YbNi (Pnma): calculated and measured properties

Formation energy
- calculated, DFT-PBEsol: -0.263 eV/atom
- calculated, DFT-r2SCAN: -0.26 eV/atom
- expt.: -56 kJ/mol, or -0.2902 eV/atom (formation enthalpy, direct reaction calorimetry)